First-principles data

formula & system & theory & result & experiment \\
\hline
V3GeSe8 & sheet, +4.8% biaxial strain in its plane & revPBE & work function 5.5 eV & - \\
stishovite (SiO$_2$) & +0.75% shear strain between [110] and [001] & HSE06@PBE & calculated band gap 7.5 eV & unstrained SiO2 (P42/mnm): optical gap = 8.75 eV (single crystal, 290 K, optical absorption threshold) \\